Calculated properties

GaAl3P2As2 in P-4m2
functional: r2SCAN0
computed widest gap in the density of states around EF: 2.997 eV
computed E_LUMO − E_HOMO: 2.997 eV

monoclinic HfZrTa₂Se₈ in Cm, monoclinic, W on the Ta site (site 2 of 2), 1 out of 4
functional: r²SCAN
density of states within about 0.4 eV of the Fermi energy: 0.339 states/eV per atom

wolframite-type gallium tantalate, Sr on the Ta site, 1 out of 4
functional: HSE06
computed widest gap in the density of states around EF: 3.091 eV
computed E_LUMO − E_HOMO: 1.344 eV
net spin magnetization integrated over the cell: 3 Bohr magnetons
maximum local spin moment: 0.580 Bohr magnetons
lab value: undoped GaTaO4 (P2/c): band gap = 4.61 eV (powder, diffuse reflectance)

monoclinic Rb₆TaNbSe₆Te₂ in Cm, monoclinic
functional: HSE06
mixing energy relative to Rb₃NbSe₃Te and Rb₃TaSe₃Te in the Cmc21 structure: -0.003 meV atom⁻¹

Cd2ZnS2Se in Cm, neutral Cd-on-Zn antisite (site 1 of 2), 24-atom cell
functional: B1WC
computed widest gap in the density of states around EF: 1.776 eV
computed E_LUMO − E_HOMO: 1.776 eV

cubic PdNiSb(1 1 0) in F4̄3m, cubic, d_slab = 6.2 Å
functional: TM
vacuum work function: 4.71 eV

cubic PbGa₂O₄ in Fd3̄m, cubic
functional: PBEsol
orientationally averaged effective hole mass (harmonic average): 1.526 mₑ

orthorhombic ZrSnS₄(1 1 0) in Imma, orthorhombic, d_slab = 7.7 Å
functional: PBEsol
E_vac − E_CBM: 5.30 eV